Calculated properties

With r²SCAN, we obtain for La2Rh5InB2 (No. 127) a real part of the dielectric function at 633 nm of 6.1 and an ε″(633 nm) of 17.

With r2SCAN+rVV10, we obtain for C20H19ClN2O (No. 1) a volume per atom of 9.3 Å3/atom. In experiments on it, the volume is 10.03 Å³/atom (296 K, diffraction).